Calculated properties

| Crystal | Space group | Case | experiment | Method | Result |
|---|---|---|---|---|---|
| SrTiO3 | P4mm | - | SrTiO3 (Pm-3m): volume = 11.85 Å³/atom (diffraction) | rev-vdW-DF2 | mean atomic volume 12 Å³ per atom |
| Mg2SnSiN4 | I-4 | -2% biaxial strain in the (001) plane | - | DFT (PBEsol) | relative change in the (001) interplanar spacing 2.702 % |